Formula; Symmetry; System; experiment; Theory; Remark; Cell volume per atom [Å3/atom]
Nb4GaC2; R-3m, no. 166; uniaxially strained by +2% along [11-20]; -; r2SCAN; -; 14.5
SrGeP2O8; C2/m, no. 12; -1.2% isotropic strain within the (001) plane; unstrained SrGeP2O8 (C2/c): volume 12.17 Å³/atom (293 K, diffraction); r2SCAN; -; 12.0
A15 Nb3Au; -; -3.6% isotropic strain within the (001) plane; unstrained Nb3Au (Pm-3n): volume 17.66 Å³/atom (diffraction); r2SCAN; -; 16.9
Hf4Ru3Zn; P4/mmm, no. 123; -; -; r2SCAN+SOC; -; 17.0
SrPdSb3; I4mm, no. 107; -; -; r2SCAN; -; 27.4
Mo3Co3Ag2; Pmm2; -; -; SevenNet-l3i5 (machine-learned potential); -; 14.5
Fr3RbNa2BiAs; P3m1, no. 156; -; -; PET-MAD-S 1.6 (machine-learned potential); -; 45.8
PtS (platinous sulfide); Fm-3m, no. 225; -; PtS (P42/mmc): volume 18.36 Å³/atom (diffraction); PET-OMat-S (machine-learned potential); -; 16.2
HgSnBi2; I-42d, no. 122; -; -; PET-OMAD-S (machine-learned potential); -; 37.6
Mo2S3 (molybdenum(III) sulfide); P21/m, no. 11; -; volume 16.48 Å³/atom (diffraction); r2SCAN; -; 16.7
fluorite-type PtAl2; Fm-3m; -; volume 17.20 Å³/atom (diffraction); SCAN; -; 16.8
AgAlGeS4; C2, no. 5; -; -; PBEsol; doubtful: it relaxed to a cell whose proportions differ from the given one's by over 8%; 21.9